When TiCu (P4/mmm) is measured, the volume is 14.08 Å³/atom (diffraction). According to EAM (force field), the Ti-Cu compound TiCu (#187) (remark: doubtful: it relaxed to a cell whose proportions differ from the given one's by over 8%) has a cell volume per atom of 15.1 Å3/atom.
At the MACE-MPA-0 (machine-learned potential) level, MoVC2 (molybdenum vanadium carbide) (#164) shows a cell volume per atom of 10.0 Å3/atom.
In experiments on unstrained PdMn (Pm-3m), the volume is 15.63 Å³/atom (diffraction). According to GGA-PBEsol, B2 PdMn (+1% biaxial strain in the (001) plane) has a cell volume per atom of 14.0 Å3/atom.
At the MACE-MPA-0 (machine-learned potential) level, TiSi2O6 (#5) (-0.5% biaxial strain in the (100) plane) shows a cell volume per atom of 15.1 Å3/atom.
Experimentally, HfN (Fm-3m) has a volume of 11.53 Å³/atom (diffraction). According to MS2, rock-salt HfN (Fm-3m) has a cell volume per atom of 11.4 Å3/atom.
According to MACE-MPA-0 (machine-learned potential), CdHgZn2S4 (cadmium mercury zinc sulfide) (#156) (-1% biaxial strain in the (0001) plane) has a cell volume per atom of 23.0 Å3/atom.
According to DFT-LDA, PbGeBiAs (#160) has a cell volume per atom of 27.8 Å3/atom.
At the PBE+U level, Mg2CdZnO4 (P3m1) shows a cell volume per atom of 13.3 Å3/atom.
Measurements on unstrained VO2 (P21/c) find a volume of 9.84 Å³/atom (diffraction). According to MACE-MPA-0 (machine-learned potential), VO2 (I4/mmm) (-0.5% biaxial strain in the (100) plane) has a cell volume per atom of 24.4 Å3/atom.
According to optB88-vdW, Zn7S4Se3 (#160) has a cell volume per atom of 21.9 Å3/atom.
When PbF2 (Pnma) is measured, the volume is 15.91 Å³/atom (diffraction). According to GGA-PBEsol, alpha-PbF2 has a cell volume per atom of 15.7 Å3/atom.
According to PBE+D3(BJ), ZnSnO2 (zinc tin oxide) (#99) has a cell volume per atom of 16.8 Å3/atom.
At the PET-OMat-S (machine-learned potential) level, YAlB2N4 (Pm) shows a cell volume per atom of 10.6 Å3/atom.
According to GGA-PBE, the Fe-Co-Ni compound FeCo2Ni (#123) has a cell volume per atom of 11.1 Å3/atom.
According to GGA-PBE, Ta2VC3 (Immm) (+2.4% biaxial strain in the (001) plane) has a cell volume per atom of 11.0 Å3/atom.
As measured, ZnS (4-layer polytype, P63mc) at ambient pressure has a volume of 19.81 Å³/atom (diffraction). At the GGA-PBE level, ZnS (P63mc) (at 12 GPa, started as P63mc) shows a cell volume per atom of 18.0 Å3/atom.
Measurements on unstrained Al (Fm-3m) find a volume of 16.41 Å³/atom (diffraction). According to PBEsol+D3(BJ), α-Al (-1% biaxial strain in the (001) plane) has a cell volume per atom of 15.3 Å3/atom.
At the r²SCAN+D3(BJ) level, MgSnO2 (Imma) shows a cell volume per atom of 16.3 Å3/atom.
When unstrained Cu2SnS3 (Cc) is measured, the volume is 20.11 Å³/atom (diffraction). At the SevenNet-0 (machine-learned potential) level, Cu2SnS3 (copper tin sulfide) (#9) (+1.2% biaxial strain in the (001) plane) shows a cell volume per atom of 20.7 Å3/atom.
According to GFN1-xTB (tight binding), NbWS4 (niobium tungsten sulfide) (#8) (+2.4% uniaxial strain along [001]) has a cell volume per atom of 16.6 Å3/atom.
At the PET-OMAD-S (machine-learned potential) level, LaAgO2 (R-3m) shows a cell volume per atom of 18.9 Å3/atom.
Measurements on BaTe (Fm-3m) find a volume of 42.62 Å³/atom (diffraction). At the r²SCAN level, rock salt BaTe (#225) shows a cell volume per atom of 44.0 Å3/atom.
At the GGA-PBE level, the V-Cr-Ga compound V3Cr3Ga2 (#25) shows a cell volume per atom of 12.9 Å3/atom.
At the DFT-LDA level, the Sc-V-Zn compound ScVZn2 (#123) (spins ferromagnetic) (remark: doubtful: it relaxed to a cell whose proportions differ from the given one's by over 8%) shows a cell volume per atom of 14.8 Å3/atom.